DFT results

* HfTaGe [P4/nmm, no. 129]: r²SCAN V/N 18.2 A^3/atom
* Ga5Al3Sb8 [Amm2, no. 38]: PBEsol V/N 28.9 A^3/atom
* Ca3GeO [Imma, no. 74], ε_[100] = -1%, uniaxial: PBEsol V/N 20.3 A^3/atom; vs observed: unstrained Ca3GeO (Pm-3m): volume = 21.14 Å³/atom (diffraction)
* MgCu2-type YNi2: LDA V/N 14.2 A^3/atom; vs observed: volume = 15.43 Å³/atom (diffraction)
* Ru2Co5 [R-3m, no. 166]: PBEsol V/N 11.5 A^3/atom
* Ba2PbSn2O7 [I4/mmm, no. 139], pressurized to 10 GPa: PET-OMAD-S (machine-learned potential) V/N 14.1 A^3/atom
* HgTe [P63/mmc, no. 194]: SevenNet-0 (machine-learned potential) V/N 35.0 A^3/atom; vs observed: HgTe (F-43m): volume = 33.70 Å³/atom (diffraction)
* CrAl3 [I4/mmm, no. 139]: LDA V/N 13.7 A^3/atom
* LiScHfCoCu2Al3 [Pm, no. 6]: PBEsol V/N 14.9 A^3/atom
* MnCo5 [Cmmm]: PET-OMat-S (machine-learned potential) V/N 11.2 A^3/atom
* Zn5HgSe3Te3 [P3m1, no. 156], pressurized to 0.5 GPa: Stillinger-Weber (force field) V/N 26.2 A^3/atom
* full-Heusler ZrCo2Ga [Fm-3m, no. 225]: MACE-MPA-0 (machine-learned potential) V/N 13.9 A^3/atom
* Ru2Ir3Co [Amm2, no. 38], ε_[100] = -1%, uniaxial: PBEsol V/N 13.2 A^3/atom
* Ti7C2N5 [C2/m, no. 12]: LDA V/N 9.3 A^3/atom
* Ta3MgN [Cmcm, no. 63]: PBEsol V/N 15.3 A^3/atom
* pseudobrookite-type MgTi2O5: MACE-MPA-0 (machine-learned potential) V/N 11.7 A^3/atom; vs observed: volume = 11.37 Å³/atom (diffraction)